Simulation summary

DD-RSH-CAM with spin-orbit coupling gives NaSnBr3 (sodium tin bromide) (R-3) a calculated excess of the least direct gap over the band gap by DD-RSH-CAM of 0.12 eV.
DFT (r2SCAN) predicts that NiCrP (Pnma) has a magnetic moment of 1.0 μB per atom. Experiment gives it a net moment of 0.272 μB/atom (with 9.7% by weight of a second NiCrP phase, at 4.2 K, from an Arrott plot of magnetisation, on a polycrystal).
DFT (PBEsol) gives Ni4Pr3Sr (P2_1/m) (compare: mixture) (remark: 4f levels left out) a volume in PBEsol of 22.27 Å³ per atom and a formation energy in PBEsol of -0.175 eV per atom.
harmonic phonons (r²SCAN+U, with PBE+U's Born charges) gives cubic strontium manganite a lowest optical phonon at Γ (negative if imaginary) by r2SCAN+U of 181 cm⁻¹, a highest phonon at Γ without the LO shift by r2SCAN+U of 500 cm⁻¹, a lowest phonon among the waves that double the cell (negative if imaginary) by r2SCAN+U of 31 cm⁻¹, a most imaginary phonon (negative, or 0 if there is none) by r2SCAN+U of 0 cm⁻¹, a top of the phonon spectrum by r2SCAN+U of 796 cm⁻¹ and a mean phonon frequency by r2SCAN+U of 327 cm⁻¹. In experiments on it, the highest zone-centre phonon is 508 cm⁻¹ (polycrystal, 95.8% dense, 80 K, Raman).
DFT (r2SCAN) gives SnInRh (I4/mmm) a magnetic moment of 0.0 μB per atom.
r²SCAN, with faces that a learned potential relaxed and DFT didn't predicts that GaLaSi (I4_1md) has a formation energy of a 5 nm particle, from slabs that a learned potential relaxed and DFT didn't of -0.602 eV per atom.
r²SCAN+rVV10 predicts that the (20-1) surface of Ge2TeSeS2 (C2) has a surface energy of 0.6 J/m².
BEEF-vdW predicts that PtLi2Si3 (P6_3/mmc) has a magnetic moment of 0.0 μB per atom.
DFT (r2SCAN) gives AuCaSi (P-6m2) (spin-restricted) a volume of 22 Å³ per atom.
DFT (r2SCAN) gives BiTh(211) surface (Pm-3m) a surface energy of 0.8 J/m².
GW (G0W0 from r²SCAN) gives CsLiWO4 (cesium lithium tungstate) (Cc) a calculated band gap of 7.4 eV.
r²SCAN predicts that Be-doped GaAs (10^18.85 cm⁻³) grown at 900 °C with an anion share of 0.5 has a log10 of the holes per cm³ of 18.85, an acceptor level of 0.0202 eV, a log10 of the compensating charge per cm³ of 12.99 and a supersaturation of -0.964 eV.
r²SCAN predicts that Zn-doped GaAs (10^19.12 cm⁻³) grown at 1000 °C with an anion share of 0.2 (remark: an upper limit) has a log10 of the compensating charge per cm³ of 12.
r²SCAN+rVV10 gives SnLuKO4 (Pnma) a formation energy of -2.6 eV per atom.
DFT (r2SCAN) gives phenacite-type lithium zinc vanadate an electronic permittivity by r2SCAN of 3.33.
the study of a defect (r²SCAN+rVV10, against HSE06's band edges, with one trapped carrier's self-interaction removed) gives a H interstitial in SnNa2Se2 (Pnma) a defect's formation energy in mid-gap, under the growth that favours it of 1.23 eV.
r²SCAN+rVV10 gives ZrGe2N4(0001) surface (P-3m1) an ionization energy of 6.7 eV.
r²SCAN+rVV10 predicts that Zn2BO4H (P2_1) has a volume of 11 Å³ per atom.
r²SCAN+rVV10 gives Pt4CsP3 (P4/mmm) a calculated band gap of 0.0 eV.
r²SCAN+rVV10 gives PbPd4GeAs2(011) surface (Imm2) a surface energy of 1.0 J/m².
r²SCAN gives Ge, doped with 10^20.21 cm⁻³ Ga, grown at 800 °C a log10 of the holes per cm³ of 20.21.
ΔSCF with r²SCAN (spin-purified singlet) predicts that hexagonal BN with the boron atoms at (-1,-1), (0,0) and (1,0) and the nitrogen atoms at (-1,-1), (1,-1) and (1,0) replaced by carbon has a zero-phonon line of 1.750 eV.
DFT (PBEsol) gives ⅔ H + ⅓ F on diamond (111) at −1% strain a grafting energy of 0.270 eV per site.
DFT (r2SCAN) gives ZrRb2O2S (Cmcm) a formation energy of -2.4 eV per atom.